compound  symmetry  case  experiment  theory  remark  result
γ-VH2  -  -  -  DFT (PBEsol)  -  electronic DOS in a window of about ±0.4 eV centered on the Fermi energy 0.487 states/eV per atom
Pd7Fe5 (100)  C2/m  19.8 Å thick film  -  r2SCAN meta-GGA  -  surface energy 2.16 J m-2
Ni3RuTi4Si4  Pm  neutral Si_Ti (site 2 of 4), 24-site supercell  -  r2SCAN meta-GGA  -  electronic DOS in a window of about ±0.4 eV centered on the Fermi energy 0.580 states/eV per atom
GdSr2O4 (010)  Pbam  10.0 Å thick film  -  r2SCAN meta-GGA  -  net magnetization 0.86 μB per atom
FeLaO3  Imma  -  FeLaO3 (Pnma): ordered moment = 4.65 μB (for Fe, 43 K, neutron powder diffraction)  r2SCAN+rVV10  -  electronic DOS in a window of about ±0.4 eV centered on the Fermi energy 0.185 states/eV per atom; spin polarization ratio near the Fermi energy -32.14 %; maximum atom-resolved spin moment 4.035 Bohr magnetons
Zn7Sc6  R-3m  -  -  HSE06 hybrid DFT  doubtful: it includes the strain energy of another functional's geometry  enthalpy of formation -0.25 eV/atom
PdPtLa2Mg4 (010)  Amm2  10.7 Å thick film  -  SevenNet-0 (machine-learned potential)  -  surface energy 0.71 J m-2
SnGeSi12  R3m  neutral Si vacancy (site 8 of 12), 56-atom cell, from the pure elements  -  AM05  doubtful: it includes the strain energy of another functional's geometry  defect formation enthalpy ΔH_f 2.99 eV